Comparing methods with experiment: volume

### C6H6I2N2O (P-1)
| source | value | notes |
|---|---|---|
| r²SCAN+D3(BJ) | 13.16 Å³/atom | calculated |
| r²SCAN+rVV10 | 12.96 Å³/atom | calculated |
| rVV10 | 13.12 Å³/atom | calculated |
| HSE06+D3 | 13.74 Å³/atom | calculated |
| r²SCAN+D3(BJ)-ATM | 13.3 Å³/atom | calculated |
| expt. | 13.46 Å³/atom | 293 K, diffraction |

### C7H5Cl2N3 (P-1)
| source | value | notes |
|---|---|---|
| r²SCAN+rVV10 | 11.57 Å³/atom | calculated |
| expt. | 12.05 Å³/atom | 100 K, diffraction |

### CdV2O6 (C2/m)
| source | value | notes |
|---|---|---|
| PBE0 | 14.4 Å³/atom | calculated |
| SevenNet-0 (machine-learned potential) | 14.73 Å³/atom | calculated |
| PET-OMAD-S (machine-learned potential) | 14.19 Å³/atom | calculated |
| r2SCAN meta-GGA | 13.62 Å³/atom | calculated |
| GGA-PBEsol | 13.93 Å³/atom | calculated |
| r²SCAN+U | 13.62 Å³/atom | calculated |
| GGA-PBE | 14.79 Å³/atom | calculated |
| HSE06 hybrid DFT | 14.43 Å³/atom | calculated |
| expt. | 12.01 Å³/atom | diffraction |

### C5H4N2O5Pb (P21/c)
| source | value | notes |
|---|---|---|
| r²SCAN+rVV10 | 9.98 Å³/atom | calculated |
| expt. | 11.08 Å³/atom | 295 K, diffraction |